Calculated properties

Calculations on ilmenite FeTiO3 (space group R-3) with PET-OMat, Reuss's bound at 300 K, on a structure that the potential relaxed and DFT didn't yield a bulk modulus of 150 GPa. In experiments on it, the bulk modulus is 177 GPa (ilmenite, isothermal, K' fixed at 4, high-pressure X-ray diffraction). With r²SCANh, we obtain for orthorhombic tetrapotassium hexaniobate (space group Pna21) (r²SCAN-relaxed geometry) a theoretical band gap of 4.13 eV. Measurements on it find a band gap of 3.4 eV (layered structure). With rev-vdW-DF2, we obtain for delta-aluminium oxyhydroxide (space group Pmn21) an isotropic shear modulus of 141 GPa, an isotropic Young's modulus of 330 GPa, an isotropic Poisson's ratio of 0.170, an elastic constant C11 of 406 GPa, an elastic constant C12 of 70.8 GPa and an elastic constant C13 of 93.4 GPa. Experimentally, AlO(OH) (Pmn21) has a shear modulus of 145.2 GPa (single crystal, Brillouin scattering). With LAK, we obtain for tetragonal Ba2Cu3O4Cl2 (space group I4/mmm) a spin moment of Cu of 0.69 μB. As measured, it has an ordered moment of 0.61 μB (for Cu, 5 K, neutron powder diffraction).